formula  space group  case  theory  remark  result  experiment
Co6InSb  P4/mmm, No. 123  -  PET-OMat-S (machine-learned potential)  -  lowest optical phonon at the zone centre (negative if imaginary) 74.97 cm⁻¹  -
WAs2  C2/m  +2.4% biaxial strain in the (100) plane  PBEsol  -  reflectance at 589 nm 48.86 %; refractive index at 589 nm 4.430; extinction coefficient at 589 nm 2.273; refractive index at 193 nm 1.715; extinction coefficient at 193 nm 3.053  -
C6H2Ga2Cl2O4  P-1  -  BEEF-vdW  doubtful: it includes the strain energy of another functional's geometry  formation energy -0.66 eV/atom  -
A15 V3Pd  Pm-3n  +1% uniaxial strain along [111]  r2SCAN+D3(BJ)+SOC  -  volume 13.5 Å³/atom  unstrained V3Pd (Pm-3n): volume = 14.07 Å³/atom (diffraction)